| Compound | Space group | System | Functional | Remark | Result | observed |
|---|---|---|---|---|---|---|
| CuMgPd2 | P4/mmm, #123 | C_{i} (q = 0), supercell of 32 atoms | r2SCAN | - | density of states within about 0.4 eV of the Fermi level 0.267 states/eV per atom | - |
| Hf6NO | R-3 | - | optB88-vdW | - | density of states within about 0.4 eV of the Fermi level 0.559 states/eV per atom | - |
| Cs2Cu2SSe | Amm2, #38 | - | r²SCAN+SOC | doubtful | hole mass (harmonic mean over directions) 0.667 m_e | - |
| Hf3MnN | Cmcm | (110) surface, 12.4 Å film | PBEsol | - | work function 3.47 eV | - |
| Ir6La2Si6Sr | Fmmm, #69 | - | PBEsol | doubtful: it relaxed to a cell whose proportions differ from the given one's by over 8% | volume 17.3 Å³/atom | - |
| AsNaNiO4 | P-1, #2 | V_{As} (q = 0), supercell of 42 atoms | N12-SX | - | theoretical widest gap near the Fermi level 2.308 eV; theoretical gap between filled and empty levels 2.308 eV; net spin moment of the cell 13 μB; largest spin moment on one atom 1.721 μB | - |
| Ag2Al2Cd3HgS8 | Pm, #6 | - | PBEsol | - | hole mass (harmonic mean over directions) 0.351 m_e; energy of mixing from AgCd2AlS4 and AgHg2AlS4 in the Ama2 structure -1.288 meV/atom | - |
| Al5InP5Sb | Cm, #8 | - | LDA | - | theoretical widest gap near the Fermi level 0.764 eV; theoretical gap between filled and empty levels 0.764 eV | - |
| delafossite AgAlO2 | R-3m | (10-10) surface, 5.0 Å film | r2SCAN | - | theoretical band gap 0.00 eV | bulk AgAlO2 (R-3m): optical gap 3.6 eV (powder, diffuse reflectance) |
| CaCdK2Sb2 | P-4m2, #115 | Sn_{Sb}, 1-in-8 replacement | AM05 | - | net spin moment of the cell 1 μB; largest spin moment on one atom 0.360 μB | - |
| Rh4Sn3Sr2Zn | P-4m2, #115 | - | PET-OMat-S (machine-learned potential) | - | formation energy -0.59 eV/atom | - |
| Heusler Co2MnSn | - | Cd_{Sn}, dopant: Cd, 25% | PBEsol+DMFT | - | largest lasting moment of a d shell in the paramagnet 3.511 μB; largest instantaneous moment of a d shell 3.668 μB | - |